{"formula": "ceria (cerium(IV) oxide)", "case": "+1.5% biaxial strain in the (111) plane", "xc": "HSE06", "volume per atom [Å3/atom]": 13.2, "measured": "unstrained CeO2 (Fm-3m): volume 13.20 Å³/atom (diffraction)"}
{"formula": "BiAsSe3", "sg": "R3m", "case": "at 3 GPa", "xc": "HSE06+D3(BJ)", "calculated minimum direct energy gap [eV]": 0.388}